{"formula": "ordered InP0.25As0.75", "sg": "I212121", "xc": "DFT-LDA", "V/N [Å³/atom]": 27.1}
{"formula": "Pb3Y", "sg": "Pm-3m", "xc": "WC", "V/N [Å³/atom]": 27.8, "observed": "volume 28.05 Å³/atom (diffraction)"}
{"formula": "Ir3Fe", "sg": "Pm-3m", "xc": "GGA-PBE", "remark": "not the ground state", "V/N [Å³/atom]": 14.0}
{"formula": "Al2LuYO6", "sg": "I-42m", "xc": "GGA-PBE", "V/N [Å³/atom]": 10.1}
{"formula": "Ti4CdAlC2", "sg": "P-6m2", "case": "+1.6% biaxial strain in the (10-10) plane", "xc": "PET-OMAD-S (machine-learned potential)", "V/N [Å³/atom]": 14.4}
{"formula": "Ni2In3", "sg": "P-3m1", "case": "at 3 GPa", "xc": "DFT-LDA", "V/N [Å³/atom]": 16.5, "observed": "Ni2In3 (P-3m1) at ambient pressure: volume 17.65 Å³/atom (diffraction)"}
{"formula": "Al7Mo6", "sg": "R-3m", "case": "+0.8% uniaxial strain along [11-20]", "xc": "GGA-PBEsol", "V/N [Å³/atom]": 14.7}
{"formula": "In6PNAs4", "sg": "Pmm2", "case": "-1.2% biaxial strain in the (001) plane", "xc": "PET-OMat-S (machine-learned potential)", "V/N [Å³/atom]": 26.1}
{"formula": "RuZrSi", "sg": "P-62m", "case": "+2% biaxial strain in the (11-20) plane", "xc": "GGA-PBEsol", "V/N [Å³/atom]": 16.0, "observed": "unstrained RuZrSi (P-62m): volume 15.78 Å³/atom (diffraction)"}
{"formula": "ThAl", "sg": "Cmcm", "case": "+2.4% uniaxial strain along [100]", "xc": "AM05", "V/N [Å³/atom]": 26.1}
{"formula": "Ti2Ni", "sg": "Fm-3m", "xc": "vdW-DF-C09", "V/N [Å³/atom]": 16.0, "observed": "Ti2Ni (Fd-3m): volume 14.94 Å³/atom (diffraction)"}
{"formula": "wurtzite BeTe", "sg": "P63mc", "xc": "SevenNet-l3i5 (machine-learned potential)", "V/N [Å³/atom]": 22.9}
{"formula": "ordered CdSe0.25S0.75", "sg": "P-43m", "xc": "GGA-PBEsol", "V/N [Å³/atom]": 25.6}
{"formula": "Zn2C", "sg": "Fm-3m", "xc": "r²SCAN", "V/N [Å³/atom]": 11.5}
{"formula": "SnSrO3", "sg": "R-3", "case": "-1% uniaxial strain along [0001]", "xc": "rigid-ion Morse (force field)", "V/N [Å³/atom]": 14.8, "observed": "unstrained SnSrO3 (Pnma): volume 13.13 Å³/atom (diffraction)"}
{"formula": "hexagonal Co2Ge", "sg": "P63/mmc", "case": "at 20 GPa", "xc": "rev-vdW-DF2", "V/N [Å³/atom]": 10.6}
{"formula": "ZrPbO2Se", "sg": "P4/mmm", "xc": "PET-OMat-S (machine-learned potential)", "V/N [Å³/atom]": 19.3}
{"formula": "NiPdGe2", "sg": "Pmc21", "case": "-4.5% biaxial strain in the (001) plane", "xc": "GGA-PBEsol", "V/N [Å³/atom]": 14.0}
{"formula": "ordered Zr0.5Ti0.5H", "sg": "Pmmm", "case": "+3% uniaxial strain along [010]", "xc": "RPBE", "V/N [Å³/atom]": 12.0}
{"formula": "Ni3Cu", "sg": "Pm-3m", "xc": "GGA-PBE", "V/N [Å³/atom]": 11.1}
{"formula": "AlCo2Mo", "sg": "Fm-3m", "case": "+1.5% uniaxial strain along [001]", "xc": "EAM (force field)", "V/N [Å³/atom]": 13.7}
{"formula": "Ca3Mn2TiO8", "sg": "P1", "xc": "PBE+U", "V/N [Å³/atom]": 12.4}
{"formula": "Pt2Ti2SiGe", "sg": "P-4m2", "case": "-1.6% biaxial strain in the (001) plane", "xc": "GGA-PBE", "V/N [Å³/atom]": 17.3}
{"formula": "RuO2", "sg": "I41/amd", "xc": "MACE-MPA-0 (machine-learned potential)", "V/N [Å³/atom]": 12.5, "observed": "RuO2 (P42/mnm): volume 10.46 Å³/atom (diffraction)"}